Simulation summary

[DFT-PBEsol] CoSi₄Ti₃ in Pm: density = 4.777 g/cm³, mean distance to the nearest neighbour = 2.432 Å, lattice constant a = 4.888 Å, lattice constant b = 3.664 Å, lattice constant c = 6.120 Å, β of the conventional cell = 92.79 °
[DFT-PBEsol] SrCo2 in Fd-3m: energy of formation = 0.39 eV/atom
[DFT-PBEsol] ReSeTe, freestanding sheet: density of states within about 0.2 eV of the Fermi level = 0.828 states/eV per atom
[EAM (force field)] CoCu₂ in P3̄m1: elastic constant C44 = 46.16 GPa, Poisson's ratio (Hill average) = 0.316, longitudinal speed of sound in a polycrystal = 4.838 km/s, transverse speed of sound in a polycrystal = 2.509 km/s, elastic Debye temperature = 369.4 K
[PET-OMat-S (machine-learned potential)] AlFe₃O₆ in R3: shear modulus (Hill average) = 93.84 GPa, Young's modulus (Hill average) = 242.8 GPa, elastic constant C11 = 344.9 GPa, elastic constant C12 = 151.0 GPa, elastic constant C13 = 121.3 GPa, elastic constant C33 = 299.2 GPa
[PBE+D3(BJ)] BiLiO₂ in P4mm, under biaxial strain of +4.5% in the (100) plane: volume = 14.3 Å³/atom; vs measured: unstrained BiLiO2 (Ibam): volume 14.51 Å³/atom (diffraction)
[DFT-PBE] Ba₃B₂N₄ (barium nitridoborate) in P2₁2₁2₁ (remark: doubtful: the result may have an error that comes from the set-up or the analysis): mean electron mass = 0.69 m_e
[DFT-PBE] SiSn in Fm-3m, -1.5% biaxial strain in the (001) plane (remark: doubtful): energy relative to the unstrained cell = 6.818 meV/atom
[revPBE] Al₂In in I4/mmm, pressure: 4 GPa: calculated band gap = 0.00 eV
[PET-OMat-S (machine-learned potential)] cubic lead zirconate, pressure: 6 GPa: lowest optical phonon at the zone centre (negative if imaginary) = -130.2 cm⁻¹
[DFT-PBEsol] InAuP2 in R3m: density = 6.768 g/cm³, mean distance to the nearest neighbour = 2.431 Å, lattice constant a = 4.014 Å, lattice constant c = 19.71 Å, mean distance from the Au site to its 4 nearest neighbours = 2.406 Å
[DFT (LDA)] HfF2I2 in Cmmm, +0.8% uniaxial strain along [100]: calculated band gap = 1.10 eV
[DFT-PBE] Ni₁₀Si₂Tm in P4/nmm: energy of formation = -0.45 eV/atom
[MACE-MPA-0 (machine-learned potential)] CoPtSi₄ in I4₁/amd: shear modulus (Hill average) = 35.42 GPa, Young's modulus (Hill average) = 98.80 GPa, elastic constant C11 = 190.8 GPa, elastic constant C12 = 146.6 GPa, elastic constant C13 = 137.2 GPa, elastic constant C33 = 185.5 GPa
[TASK] Li8TiO6 in R-3: calculated smallest direct gap = 4.447 eV
[DFT-PBE] MoB (molybdenum monoboride) in I4₁/amd, -2.4% biaxial (001) strain at constant perpendicular cell length (remark: doubtful: the average over energy may be far from the value at the Fermi level itself, and can even change the other way): density of states within about 0.2 eV of the Fermi level = 0.297 states/eV per atom
[DFT-PBE] Ruddlesden-Popper strontium orthotitanate in I4/mmm: volume = 14.1 Å³/atom; vs measured: volume 13.58 Å³/atom (diffraction)
[PBE+D4] MgI₂ (magnesium iodide) in R3̄m, -2.4% biaxial (0001) strain at constant perpendicular cell length (remark: without LO-TO splitting): top optical phonon = 281 cm-1
[DFT-PBEsol] Cs₂I₆InLi in P4/mmm: lattice constant a = 5.893 Å, lattice constant c = 11.80 Å, density = 4.656 g/cm³, mean distance to the nearest neighbour = 3.097 Å
[DFT-PBEsol] CsCl-type RuTi: volume = 14.1 Å³/atom; vs measured: volume 14.47 Å³/atom (diffraction)
[DFT-PBEsol] Cu₃InO₂ in R3̄m, pressure: 5 GPa: density of states within about 0.2 eV of the Fermi level = 0.113 states/eV per atom
[DFT-PBE] CoNi₃Si₄ in Pm, +3% [010] uniaxial strain: longest distance from Co to its first shell of neighbours = 2.360 Å, mean transverse strain = -1.328 %
[PW91] BiFe2SbO6 in Cm, -1% biaxial strain in the (100) plane (remark: doubtful): density of states within about 0.2 eV of the Fermi level = 0.150 states/eV per atom, spin polarisation near the Fermi level = -15.73 %
[PET-OMat-S (machine-learned potential)] SrRuO₃ (SRO) in Imma, under biaxial strain of +1.5% in the (001) plane: volume = 12.7 Å³/atom; vs measured: unstrained SrRuO3 (Pnma): volume 12.08 Å³/atom (diffraction)